First-principles data

MACE-MPA-0 (machine-learned potential) predicts that HfZrO4 (Pmmn) (+0.8% biaxial strain in the (001) plane) has an atomic volume of 11.7 Å³/atom. PET-OMAD-S (machine-learned potential) predicts that the titanium molybdenum nitride Ti3MoN2 (Imm2) (biaxial ε∥ = -1%, (001) plane) has an atomic volume of 11.9 Å³/atom. PBE+D3(BJ) predicts that MoSSe (P6_3mc) (biaxial ε∥ = +1.6%, (0001) plane) has an atomic volume of 18.9 Å³/atom. MACE-MPA-0 (machine-learned potential) gives SnGe2N4 (Pm) (uniaxial strain ε = -0.75% along [100]) an atomic volume of 14.0 Å³/atom. SevenNet-l3i5 (machine-learned potential) gives ordered Na0.5K0.5Ta0.5Nb0.5O3 (R3) (remark: doubtful) an atomic volume of 13.1 Å³/atom. PBE+D3(BJ) predicts that ordered PtS0.2SeTe0.8 (P3m1) has an atomic volume of 21.1 Å³/atom. SevenNet-l3i5 (machine-learned potential) gives ordered Hf0.5Zr0.5GeO4 (Pmm2) an atomic volume of 10.4 Å³/atom. PBE gives Hf3NbC2N2 (Cm) (uniaxial strain ε = -4.5% along [001]) an atomic volume of 11.6 Å³/atom. PET-OMat-S (machine-learned potential) gives the zirconium niobium tungsten carbide Zr2NbWC4 (C2/m) an atomic volume of 11.8 Å³/atom. PET-OMat-S (machine-learned potential) gives SnHfO2S (P4/mmm) (at 2 GPa) an atomic volume of 17.1 Å³/atom. PBE predicts that tantalum pentoxide (I4/mmm) (pressure: 2.5 GPa) has an atomic volume of 18.7 Å³/atom. In experiments on Ta2O5 (Pmmm) at ambient pressure, the volume is 12.73 Å³/atom (diffraction). LDA predicts that tungsten disulfide (P6_3/mmc) has an atomic volume of 17.1 Å³/atom. When it is measured, the volume is 17.68 Å³/atom (diffraction). PBEsol predicts that SiC3 (R3m) (biaxial ε∥ = +0.75%, (0001) plane) has an atomic volume of 8.2 Å³/atom. WC gives the iridium zinc boride Ir2ZnB2 (I4/mmm) an atomic volume of 11.0 Å³/atom. Experimentally, Ir2ZnB2 (I4/mmm) has a volume of 11.08 Å³/atom (diffraction). revPBE predicts that titanium dioxide (Fd-3m) has an atomic volume of 25.1 Å³/atom. In experiments on TiO2 (P42/mnm), the volume is 10.38 Å³/atom (diffraction). PET-OMat-S (machine-learned potential) predicts that BVO4 (I-4) (pressure: 2 GPa) has an atomic volume of 13.4 Å³/atom. LDA gives ordered Ge0.875Sn0.125 (Pmn2_1) an atomic volume of 23.2 Å³/atom. LDA gives BaAl4 intermetallic (I4/mmm) (biaxial ε∥ = +1.5%, (001) plane) an atomic volume of 22.9 Å³/atom. SevenNet-0 (machine-learned potential) gives Zn4P2S (P4/mmm) an atomic volume of 18.5 Å³/atom. MACE-MPA-0 (machine-learned potential) predicts that NbOs2Al (Fm-3m) has an atomic volume of 15.0 Å³/atom. RPBE predicts that lonsdaleite (C) (P63/mmc) (-3% biaxial strain in the (10-10) plane) has an atomic volume of 5.4 Å³/atom. In experiments on unstrained C (P63/mmc), the volume is 5.66 Å³/atom (diffraction). MACE-MPA-0 (machine-learned potential) gives Ba6SiN2Te (P-6m2) an atomic volume of 32.0 Å³/atom. PBE predicts that B2 YZn (Pm-3m) (-2% biaxial strain in the (111) plane) has an atomic volume of 22.3 Å³/atom. In the lab, unstrained YZn (Pm-3m) shows a volume of 22.56 Å³/atom (diffraction). PBEsol gives the magnesium zinc oxide Mg2ZnO3 (P3m1) (biaxial ε∥ = -1.6%, (0001) plane) an atomic volume of 11.7 Å³/atom.